Computed values

compound	symmetry	case	method	remark	result	experiment
Mn2AlB2 MAB phase	Cmmm, orthorhombic	-	r2SCAN+rVV10	-	density of states N(E) averaged over approximately EF ± 0.4 eV 0.391 states/eV per atom; spin polarization near EF 45.04 %; largest local spin magnetic moment μ_spin 0.535 μ_B	ordered moment 0.71 μB (for Mn, at 1.6 K, by neutron diffraction)
Mg2NiCu	Fm-3m	Fe substituting for Cu, 1 in 8	r²SCAN	-	density of states N(E) averaged over approximately EF ± 0.4 eV 0.468 states/eV per atom; spin polarization near EF -12.48 %; total magnetic moment per cell 3.358 μ_B; largest local spin magnetic moment μ_spin 3.052 μ_B	-
La3In3Ga	P-1	-	r2SCAN+SOC	-	density of states N(E) averaged over approximately EF ± 0.4 eV 0.771 states/eV per atom	-
NiAg2Cu5	R3m	-	r2SCAN+rVV10	-	density of states N(E) averaged over approximately EF ± 0.4 eV 0.439 states/eV per atom; spin polarization near EF -26.63 %; largest local spin magnetic moment μ_spin 0.447 μ_B	-
orthorhombic Fe2Pt3Al	Cmmm, orthorhombic	neutral Al vacancy, 36 atoms/cell	r²SCAN	doubtful: the cells may be in different spin or electronic states, so their differences needn't come from the stated change	density of states N(E) averaged over approximately EF ± 0.4 eV 0.479 states/eV per atom; spin polarization near EF -48.10 %; total magnetic moment per cell 42.95 μ_B	-
hexagonal Pt2B	P63/mmc, hexagonal	Sc-on-Pt substitution, substitution level 1/16	SOGGA	-	density of states N(E) averaged over approximately EF ± 0.4 eV 0.399 states/eV per atom	-
rhombohedral Hf6O	R-3, rhombohedral	neutral O vacancy, 28 atoms/cell	HSE06	-	density of states N(E) averaged over approximately EF ± 0.4 eV 0.399 states/eV per atom	-
cubic ScPdAuZn	F-43m, cubic	neutral Pd-on-Zn antisite, 32 atoms/cell	v2-sregTM	-	density of states N(E) averaged over approximately EF ± 0.4 eV 0.491 states/eV per atom	-
monoclinic SrMg2Zn9	C2/m, monoclinic	neutral Zn vacancy (site 1 of 3), 36 atoms/cell	PBEsol	-	density of states N(E) averaged over approximately EF ± 0.4 eV 0.273 states/eV per atom	-
tetragonal AuCu2Zn	I4/mmm, tetragonal	-	HSE12s	-	density of states N(E) averaged over approximately EF ± 0.4 eV 0.234 states/eV per atom	-
monoclinic Ni3Si4	C2/m, monoclinic	-	r²SCAN	-	density of states N(E) averaged over approximately EF ± 0.4 eV 0.306 states/eV per atom	-
hexagonal Zr5FeSb3	P63/mcm, hexagonal	Pb-on-Sb substitution, substitution level 1/12	HSE06	-	density of states N(E) averaged over approximately EF ± 0.4 eV 0.490 states/eV per atom; spin polarization near EF 12.60 %	-
hexagonal Zr6CuSb2	P-62m, hexagonal	-	HSE06	-	density of states N(E) averaged over approximately EF ± 0.4 eV 0.583 states/eV per atom	-
orthorhombic Ta3B4	Immm, orthorhombic	Y-on-Ta substitution (7-fold site), substitution level 1/15	r²SCAN	-	density of states N(E) averaged over approximately EF ± 0.4 eV 0.235 states/eV per atom	-
SrZrCu10	Pmmm	neutral Cu vacancy (site 4 of 5), 24-atom cell	BEEF-vdW	-	density of states N(E) averaged over approximately EF ± 0.4 eV 0.559 states/eV per atom	-
pyrite-type PdSe2	-	Ge-on-Pd substitution, substitution level 1/8	N12	-	density of states N(E) averaged over approximately EF ± 0.4 eV 0.561 states/eV per atom	-